Simulation summary

Calculations on Mn2Zn2OF6 (Fd-3m) with PBE+U yield a formation energy from the elements of -2.44 eV/atom.
With SevenNet-l3i5 (machine-learned potential), we obtain for BiFeBr (Pmn21) a formation energy from the elements of -0.04 eV/atom.
Calculations on ordered Ni2Ge0.5Si0.5 (P-6m2) with r2SCAN yield a formation energy from the elements of -0.36 eV/atom.
Calculations on ordered Sn0.25Ge0.25Si0.5O2 (P2/m) with MACE-MPA-0+D3(BJ) (machine-learned potential) yield a formation energy from the elements of -2.32 eV/atom.
With PBE+D3(BJ), we obtain for InSb3Te6 (R3m) a formation energy from the elements of -0.16 eV/atom.
With MACE-MPA-0 (machine-learned potential), we obtain for FeB-type PtY a formation energy from the elements of -1.26 eV/atom. As measured, it has a formation enthalpy of -208 kJ/mol (powder, direct synthesis calorimetry at 1473 K).
With LDA, we obtain for ordered Sn0.5Ge0.5S2 (P-3m1) (remark: doubtful: it includes the strain energy of another functional's geometry) a formation energy from the elements of -0.41 eV/atom.
With PBEsol, we obtain for ordered Sn0.125Ge0.125Si0.75 (P-42m) a formation energy from the elements of 0.10 eV/atom.
Calculations on AlBiSc2O6 (R3) with WC (remark: doubtful: it includes the strain energy of another functional's geometry) yield a formation energy from the elements of -2.79 eV/atom.
With r2SCAN, we obtain for In6Te7 (P21/m) (remark: doubtful: it includes the strain energy of another functional's geometry) a formation energy from the elements of -0.37 eV/atom.
Calculations on ZrAl2SrO6 (R32) with r2SCAN yield a formation energy from the elements of -3.29 eV/atom.
Calculations on Ga5In2As2Sb5 (Cm) with LDA (remark: doubtful: it includes the strain energy of another functional's geometry) yield a formation energy from the elements of -0.14 eV/atom.
With PBEsol, we obtain for CsCl-type nickel monosilicide (remark: doubtful: it includes the strain energy of another functional's geometry) a formation energy from the elements of -0.36 eV/atom. In the lab, NiSi (Pnma) shows a formation enthalpy of -20.6 kcal/mol (298 K).
Calculations on NiCo3Ru4 (P4/mmm) with PBE yield a formation energy from the elements of 0.33 eV/atom.
Calculations on ScBaGeH (P-6m2) with PBEsol yield a formation energy from the elements of -0.60 eV/atom.
Calculations on ordered Sc0.4In0.2Ga0.4N (R-3m) with PBE (remark: doubtful: it includes the strain energy of another functional's geometry) yield a formation energy from the elements of -0.68 eV/atom.